DFT results

SnGe2Te3 (Cm); DFT-PBE; average volume per atom: 30.3 A^3/atom
CaSn2ZnO4 (P4mm); rVV10; computed smallest valence-to-conduction band gap at the same k-point: 1.710 eV
AlN (Fm-3m); DFT-PBEsol; average volume per atom: 8.3 A^3/atom [expt.: AlN (P63mc): volume = 10.43 Å³/atom (diffraction)]
MgNiFe4O8 (R3m); LDA+U (remark: not the ground state); total magnetic moment per atom: 1.57 μB per atom [expt.: MgNiFe4O8 (alloy, Fd-3m): saturation moment per atom = 0.2132 μB (nanostructure, 5 K, SQUID saturation magnetization)]
ReAl6 (Cmcm), +1.6% axial strain in the [100] direction; DFT-PBEsol; near-Fermi-level density of states (DOS, window half-width ≈ 0.4 eV): 0.244 states/eV per atom
BiTe (P-3m1), +0.8% biaxial strain in the (0001) plane; PBE+D3(BJ); computed band gap: 0.00 eV
TiTaAl4 (Imma); DFT-PBEsol; near-Fermi-level density of states (DOS, window half-width ≈ 0.4 eV): 0.471 states/eV per atom
β-quartz SiO2, +4.5% axial strain in the [1-100] direction; DFT-PBEsol; strain energy Es: 10.57 meV atom⁻¹; uniaxial stress (+ tensile, − compressive): 5.705 GPa
Hf2CB (R-3m); DFT (LDA); average volume per atom: 12.7 A^3/atom
HfVN2 (P-6m2); rVV10 (remark: doubtful); average electron speed at the Fermi level: 3.116 10⁵ m/s
ordered GaP0.25As0.75 (R3m); DFT-PBE; cell length a: 4.021 angstrom; unit cell dimension c: 39.39 angstrom; mass per unit volume: 4.827 g/cm3; ⟨dNN⟩: 2.446 angstrom
zinc-blende ZnSe (F-43m), +2% biaxial strain in the (001) plane, other dimensions held; PET-OMat-S+D3(BJ) (machine-learned potential); strain energy Es: 7.397 meV atom⁻¹; mean in-plane stress σ∥ (positive = tensile): 2.484 GPa
ordered MgGe0.5Si0.5N2 (Pc); PET-OMat-S (machine-learned potential); softest optical mode frequency at q = 0 (negative if unstable): 171.1 cm^-1
Fe2Co3Pt (Cmmm); DFT (LDA); total magnetic moment per atom: 1.76 μB per atom
In2GaPSb2 (P3m1), cell parameters taken from In2GaAsSb2; PET-OMat-S (machine-learned potential); G_VRH: 22.35 GPa; modulus of elasticity (Hill average): 55.51 GPa; second-order elastic constant C11: 67.85 GPa; second-order elastic constant C12: 20.70 GPa; second-order elastic constant C13: 16.55 GPa; second-order elastic constant C33: 79.74 GPa
GeC (P3m1), -1.5% biaxial strain in the (0001) plane; DFT (r2SCAN); average volume per atom: 11.6 A^3/atom
TaWCN (P3m1); WC; near-Fermi-level density of states (DOS, window half-width ≈ 0.4 eV): 0.286 states/eV per atom
Hf3N4 (I-43d); DFT-PBEsol; average volume per atom: 15.1 A^3/atom
CdSnO2 (P4/nmm); revPBE+D3; average volume per atom: 16.2 A^3/atom
tetrataenite (NiFe); WC; total magnetic moment per atom: 1.63 μB per atom [expt.: Fe0.5Ni0.5 (alloy, Fm-3m): saturation moment per atom = 1.69 μB (experimental value quoted from Swartzendruber et al.)]
CsPbBr3 (Amm2); RPBE (remark: doubtful: it includes the strain energy of another functional's geometry); ΔE (vs. Pm-3m phase): -6.19 meV atom⁻¹
TiSi2C2Sn (P3m1); DFT (LDA); near-Fermi-level density of states (DOS, window half-width ≈ 0.2 eV): 0.491 states/eV per atom
La2PbSnO6 (R-3), +1.2% uniaxial strain along [11-20]; DFT-PBE; strain energy Es: 0.853 meV atom⁻¹; uniaxial stress (+ tensile, − compressive): 1.508 GPa
Sr3AsSb (Pm-3m), 2 GPa; hybrid DFT (HSE06); computed band gap: 0.94 eV